Calculated properties

Task: estimate the vdW-DF-cx result for the (0001) surface plane of Cu-Sn compound Cu3Sn in P63/mmc, no. 194 (6.4 Å film) (remark: doubtful).
Answer: density of states within about 0.2 eV of the Fermi level 0.405 states/eV per atom

Q: What does GGA-PBEsol give for the Co-Rh-Ag-Cu compound CoRhAgCu in P1, no. 1?
A: The density is 10.48 g/cm³, the mean distance to the nearest neighbour is 2.514 Å, the lattice constant a is 4.503 Å, the lattice constant b is 5.269 Å, the lattice constant c is 5.384 Å and the mean distance from Co to its 12 nearest neighbours is 2.643 Å.

Q: What does PBE+D3(BJ) give for a sheet of As2O3 in P21/c (1 layer)?
A: The cleavage energy is 0.28 J/m².

Q: What does GGA-PBEsol give for a neutral vacant Mo site (Va_Mo) in tungsten molybdenum silicide (W2MoSi6) in C222, no. 21 (36-atom cell, from the pure elements)?
A: The formation energy is 2.83 eV.

Q: What does PBE+D3(BJ) give for substitutional Ge on the As site (Ge_As) in CuPt-ordered AsGa2Sb in R3m, no. 160 (1 in 7) (remark: doubtful: it includes the strain energy of another functional's geometry)?
A: The substitution energy is 0.73 eV.

Q: What does AM05 give for a neutral Nb interstitial (Nb_i) in sodium lithium niobium oxide (NaLiNb2O6) in R3, no. 146 (40-atom cell, from the pure elements) (remark: doubtful: it includes the strain energy of another functional's geometry)?
A: The formation energy is 2.41 eV.

Task: estimate the MACE-MPA-0 (machine-learned potential) result for indium aluminum sulfide (InAlS3) in R32, no. 155.
Answer: formation energy -0.73 eV per atom

Task: estimate the GGA-PBEsol result for the (10-10) surface plane of gallium scandium aluminum nitride (Ga3ScAl2N6) in P31m, no. 157 (4.8 Å film).
Answer: ionization energy 5.77 eV

Q: What does GGA-PBEsol give for the Pd-Ni compound Pd3Ni in C2/c, no. 15?
A: The magnetic moment is 0.49 μB per atom.

Task: estimate the GGA-PBEsol result for P substituting for Sn (site 2 of 6) in Sn6C5Ge in P3m1 (1 in 18) (remark: doubtful: the cell isn't fully relaxed).
Answer: density of states within about 0.4 eV of the Fermi level 0.167 states/eV per atom

Task: estimate the vdW-DF-cx result for Sb2Sn2Te5 in R3m, no. 160 (remark: doubtful: it includes the strain energy of another functional's geometry).
Answer: formation energy -0.20 eV per atom

Task: estimate the optB88-vdW result for the (10-10) surface plane of wurtzite GeSi in P63mc, no. 186 (13.6 Å film, hydrogen-capped).
Answer: ionization energy 4.63 eV

Q: What does GW (G0W0@PBE) give for As3Fe4S4Sb in P1, no. 1?
A: The theoretical band gap is 0.97 eV.

Task: estimate the GGA-PBEsol result for hafnium zirconium aluminum nitride (Hf5ZrAl2N2) in Cm, no. 8.
Answer: density of states within about 0.4 eV of the Fermi level 0.512 states/eV per atom

Task: estimate the GGA-PBE result for tantalum tungsten molybdenum silicide (TaW2MoSi8) in P2/m, no. 10.
Answer: density of states within about 0.4 eV of the Fermi level 0.240 states/eV per atom

Q: What does vdW-DF-C09 give for Pb substituting for Ga in In3GaSe4 in Cm (under +1% of biaxial strain in the (10-10) plane, 1 in 4) (remark: doubtful: the moment doesn't fit the electron count, so bands are partly filled on this k-mesh)?
A: The net spin moment of the cell is 0.622 μB and the largest spin moment on one atom is 0.135 μB.

Experimentally, NSc (Fm-3m) has a volume of 10.94 Å³/atom (diffraction).
Q: What does GGA-PBE give for rock-salt NSc in Fm-3m, no. 225?
A: The volume is 11.5 Å³ per atom.

Q: What does MACE-MPA-0 (machine-learned potential) give for a neutral Ge-on-Te antisite (next to 3 Ge and 3 Sb) in a sheet of GeSb2SeTe3 (28-atom cell, from the pure elements)?
A: The formation energy is 0.92 eV.

Task: estimate the GGA-PBEsol result for a (100) film of Ba2SnPbO6 (about 9 Å thick).
Answer: ionization energy 5.93 eV

Q: What does GGA-PBEsol give for the (0001) surface plane of hexagonal SnTi3 (4.7 Å film)?
A: The mean distance to the nearest neighbour is 2.727 Å, the distance between the film's outermost nuclei is 2.968 Å and the shortest distance between two atoms is 2.650 Å.

Task: estimate the DFT-LDA result for substitutional Hf on the W site (Hf_W) in CN3Ta2W2 in Cmm2, no. 35 (1 in 8).
Answer: lattice constant a 5.661 Å, lattice constant b 5.808 Å, lattice constant c 5.020 Å, mean distance from the doped site to its 6 nearest neighbours 2.226 Å and change in volume per atom 0.832 %

Task: estimate the GGA-PBE result for tantalum gold antimonide (Ta6AuSb) in Pm-3, no. 200.
Answer: highest zone-centre vibration of the computed cell 200.2 cm⁻¹

Task: estimate the GGA-PBEsol result for the (010) surface plane of S3SiZn in Cc, no. 9 (5.6 Å film).
Answer: theoretical band gap 1.67 eV

Q: What does DFT-LDA give for the (100) surface plane of Ni-Cu compound NiCu6 in C2/m, no. 12 (8.4 Å film)?
A: The work function is 4.93 eV.